compound & symmetry & system & method & result & observed \\
\hline
CdZnSe2 & R3m, rhombohedral & - & DFT-PBEsol & volume 25.2 Å3/atom & - \\
Zn2GeSiN4 & Pc, monoclinic & - & mBJ & theoretical band gap 3.50 eV & - \\
RbV3O8 & P2_1/m, monoclinic & - & PBE+U & volume 15.0 Å3/atom & - \\
HfZrMoN3 & P3m1 & - & DFT (LDA) & mean density of states in a window of roughly ±0.4 eV centred on EF 0.505 states/eV per atom & - \\
ZB InAs & - & -1.5% uniaxial strain along [111] & PET-OMat-S+D3(BJ) (machine-learned potential) & lowest zone-centre optic mode frequency (negative when imaginary) 210.2 cm⁻¹ & - \\
CoPd2Ni3 & Amm2, orthorhombic & -3.6% biaxial strain in the (001) plane & PET-OMat-S (machine-learned potential) & E(ε) − E(0) 23.64 meV/atom; ⟨σ∥⟩ (tension positive) -9.250 GPa & - \\
SnHgSe2 & R-3m & - & DFT-PBE & lowest zone-centre optic mode frequency (negative when imaginary) 57.44 cm⁻¹ & - \\
Zn2SSe & P-4m2 & +1.2% uniaxial strain along [001] & PBEsol+U & E(ε) − E(0) 0.346 meV/atom; σ_uniaxial (tensile > 0) 0.737 GPa & - \\
CdZn3S3Se & Cm, monoclinic & +1.6% biaxial strain in the (001) plane & DFT (LDA) & electron effective mass m* 0.11 m_e & - \\
In3PAs2 & Imm2, orthorhombic & - & SevenNet-l3i5 (machine-learned potential) & θD^el 239.7 K & - \\
hcp Ta & - & - & AM05 & theoretical band gap 0.00 eV & Ta (Im-3m): band gap = 0 eV (a metal, no gap) \\
HfGe2SiO8 & Cmm2, orthorhombic & - & HSEsol & theoretical minimum direct band gap 4.408 eV & - \\
Ca3AsBiO7 & I4mm, tetragonal & on the lattice of Ca3AsTaO7 & PBE+D3(BJ) & nearest-neighbor distance averaged over all atoms 2.067 Å; average of the 6 shortest interatomic distances from the Bi site 2.105 Å & - \\
HfWV2O8 & Cmmm, orthorhombic & spins ferromagnetic & DFT-PBE & mean density of states in a window of roughly ±0.4 eV centred on EF 0.492 states/eV per atom; spin polarisation near the Fermi level 87.15 %; highest spin magnetic moment among all atomic sites 1.628 μ_B & - \\
Hf3CN2 & P-3m1 & -2% uniaxial strain along [0001] & DFT (LDA) & mean density of states in a window of roughly ±0.2 eV centred on EF 0.261 states/eV per atom; E(ε) − E(0) 5.849 meV/atom; σ_uniaxial (tensile > 0) -8.305 GPa & - \\
La3AgSiS7 & P6_3, hexagonal & -2.25% uniaxial strain along [0001] & PET-OMat-S (machine-learned potential) & volume 23.0 Å3/atom & unstrained La3AgSiS7 (P63): volume = 22.67 Å³/atom (293 K, diffraction) \\